trigonal tristrontium diarsenide (P3̄m1) | r²SCAN+rVV10 shifted to the HSE06 gap | calculated absorption onset energy minus bandgap: 0.52 eV | threshold energy for direct absorption of 10 per micrometer: 2.12 eV | direct optical absorption coefficient α at λ = 589 nm: 8.9 per μm | ideal solar cell efficiency for a 0.5 μm thick absorber with direct absorption only: 21.6 %
tetragonal BiMg₂Sc (P4/mmm) | r²SCAN | bulk resistivity times mean free path along the axis where the product is largest: 12.2 ×10⁻¹⁶ Ω m²
hexagonal NiMgP (P6̄2m) | r²SCAN | ε″ (interband, 3 eV): 9.5 | ε″ (interband, 5 eV): 8.1
tetragonal CuPt₅Si (P4/mmm) | r²SCAN | K_0: 231 GPa
Ni2PtCu (I4/mmm) | r²SCAN | relative change in magnetic moment per unit volumetric strain, (dM/M)/(dV/V): 1.04 | bulk modulus under hydrostatic loading: 213 GPa
orthorhombic Bi₂AlBa (Cmcm) | r²SCAN+rVV10 | real part of the dielectric function at 633 nm: 8.3 | imaginary permittivity ε″ at 633 nm: 17
trigonal WAlInO₆ (P3̄1c) | r²SCAN | average net Bader charge per In atom: 2.08 e | average net Bader charge per Al atom: 2.60 e | average net Bader charge per W atom: 3.17 e | average net Bader charge per O atom: -1.31 e
C2H12F6N2O6P2U2 (P-1) | r²SCAN+rVV10 | density of states effective mass of holes: 9.6 m_0 | 300 K effective density of valence-band states N_V: 7.5e+20 cm^-3 | spacing between the uppermost valence band and the next one of like spin: 0.00 eV | energy separation between the spin-up and spin-down valence-band maxima: 2.87 eV
trigonal DyPbTlCl₆ (P3̄1c) | r²SCAN+rVV10 shifted to the HSE06 gap | refractive index for 589 nm light polarised normal to the c axis: 1.93 | c-axis refractive index at 589 nm: 1.88
Ca3Ga3TaSi2O14 (P321) | r²SCAN | electron effective mass m*: 0.85 m_0
monoclinic CoBiLi₄O₆ (C2) | r²SCAN+U | calculated energy band gap: 2.49 eV
cubic Zn₂₃Zr₆B (Fm3̄m) | r²SCAN | free-carrier plasma energy without interband screening: 2.32 eV | lowest plasmon energy: 14.73 eV | opaque-surface solar absorptance α_sol: 42 % | luminous transmittance of a 10 nm thick film: 19 % | average interband contribution to Im(ε) in the 800–2500 nm range: 39
monoclinic VNiCsBr₆ (C2) | r²SCAN+U+rVV10 | 300 K effective density of valence-band states N_V: 7.2e+20 cm^-3 | spacing between the uppermost valence band and the next one of like spin: 0.04 eV | energy separation between the spin-up and spin-down valence-band maxima: 0.22 eV
C12H12CuN12 (C2/c) | r²SCAN+rVV10 | V_zz(Cu): -6.65 ×10²¹ V/m² | EFG asymmetry parameter η at the Cu site: 0.89 | absolute value of eQV_zz/h at the copper nucleus: 35.4 MHz | highest Cu NQR frequency: 19.9 MHz
monoclinic ordered Cs₀.₅Li₀.₅ZnH₃ (C2/c) | r²SCAN | electron DOS mass m_de: 0.66 m_0 | N_C (300 K): 1.3e+19 cm^-3 | ΔE to next CB: 0.33 eV | hole effective mass: 1.5 m_0 | density of states effective mass of holes: 1.8 m_0 | 300 K effective density of valence-band states N_V: 6.1e+19 cm^-3
tetragonal GaTaY (P4/nmm) | r²SCAN | bulk resistivity times mean free path along the axis where the product is largest: 214 ×10⁻¹⁶ Ω m²
AgHgVO4 (C2) | r²SCAN | calculated energy band gap: 1.67 eV
monoclinic Sc₂Ag₃YSe₆ (C2/m) | r²SCAN shifted to the HSE06 gap | calculated absorption onset energy minus bandgap: 0.51 eV | threshold energy for direct absorption of 10 per micrometer: 2.82 eV | direct optical absorption coefficient α at λ = 589 nm: 0.00 per μm | ideal solar cell efficiency for a 0.5 μm thick absorber with direct absorption only: 9.0 %
tetragonal Ga₃Pt₄MnY₂ (P4̄m2) | r²SCAN | per-atom electron population of the occupied Ga(4s) states: 1.2 | occupied Ga 4s band centre relative to E_F: -7.20 eV | per-atom electron population of the occupied Ga(4p) states: 2.4 | occupied Ga 4p band centre relative to E_F: -3.58 eV
monoclinic V₃SrO₈ (C2/m) | r²SCAN+U | electron effective mass along b: 1.1 m_0 | conduction-band effective mass along a: 1.6 m_0 | m_e* (⊥ ab): 21 m_0
Ti5CrGa2 (P-4m2) | r²SCAN | absolute value of eQV_zz/h at the gallium nucleus: 9.33 MHz | highest Ga NQR frequency: 5.11 MHz
orthorhombic ThZnBa₂Te₅ (Cmc2₁) | r²SCAN+rVV10 | formation energy relative to the convex hull: 3 meV per atom | atomization energy per atom: 4.32 eV/atom | theoretical density: 6.22 g cm⁻³ | spin-orbit-corrected formation energy per atom: -1.538 eV/atom
tetragonal OsMg₂BaH₈ (P4₂/mmc) | r²SCAN | average Bader volume of Ba: 25.6 Å^3 | average Bader volume of Mg: 5.8 Å^3 | average Bader volume of Os: 20.4 Å^3 | average Bader volume of H: 9.4 Å^3
ScMg4Ga5 (P4/mmm) | r²SCAN | reflectance at 450 nm: 64 % | reflectance at 550 nm: 72 % | reflectance at 633 nm: 77 % | reflectance at 650 nm: 78 %
tetragonal InRhY₂ (P4/mmm) | r²SCAN | per-atom electron population of the occupied In(5p) states: 2.3 | occupied In 5p band centre relative to E_F: -2.13 eV
orthorhombic cerium ultraphosphate (Pmna) | r²SCAN+U | per-atom electron population of the occupied O(2p) states: 4.7 | occupied O 2p band centre relative to the VBM: -5.61 eV
Sc2TaFe (P4mm) | r²SCAN | reflectance at 450 nm: 50 % | reflectance at 550 nm: 47 % | reflectance at 633 nm: 51 % | reflectance at 650 nm: 53 %
hexagonal Hg₃Tb (P6₃/mmc) | r²SCAN | ε″ (interband, 3 eV): 11 | ε″ (interband, 5 eV): 5.2
Li4AgCrCl8 (Cmmm) | r²SCAN+U shifted to the HSE06 gap | static refractive index n(0): 1.81 | ε_∞: 3.28 | real refractive index (589 nm): 1.85 | optical birefringence (λ → ∞): 0.025 | birefringence value (Δn) at λ = 589 nm: 0.028 | Abbe number V_d: 22
Ba2Sr2Bi2O (I4/mmm) | r²SCAN+rVV10 | hole eff. mass (ab plane): 0.19 m_0 | c-axis hole effective mass: 4.1 m_0
monoclinic FeNaP₂O₇ (P2₁/c) | r²SCAN+U | atomic volume: 11.8 Å3/atom; vs experiment: volume 11.69 Å³/atom (diffraction)
monoclinic BiPm₂Na₃Te₆ (C2/m) | r²SCAN+rVV10 shifted to the HSE06 gap | static refractive index n(0): 2.88 | ε_∞: 8.27 | real refractive index (589 nm): 3.34 | optical birefringence (λ → ∞): 0.195 | birefringence value (Δn) at λ = 589 nm: 0.352 | threshold energy for direct absorption of 1 per micrometer: 2.72 eV